A (010)-oriented surface of B2P2H7F3 (No. 1) was studied in r2SCAN+rVV10, where its E_surf equals 0.25 J/m2.
Within r²SCAN, CaNiN (P42/mmc) is found to have a volume of 14.6 A^3/atom. In experiments on it, the volume is 14.98 Å³/atom (diffraction).